DFT results

1. chalcopyrite LiInSe₂: evGW0 from r2SCAN smallest direct gap from eigenvalue self-consistent GW0 3.26 eV; vs measured: LiInSe2 (Pna21): band gap = 2.85 eV
2. HgCd4Te5 (R3m): evGW0 from r2SCAN smallest direct gap from eigenvalue self-consistent GW0 1.16 eV; vs measured: HgCd4Te5 (alloy, F-43m): band gap = 1.05 eV (300 K, optical transmission)
3. Ca(N3)2 (Fddd): evGW0 from r2SCAN smallest direct gap from eigenvalue self-consistent GW0 7.09 eV
4. scheelite-type SrMoO₄: evGW0 from r2SCAN smallest direct gap from eigenvalue self-consistent GW0 6.58 eV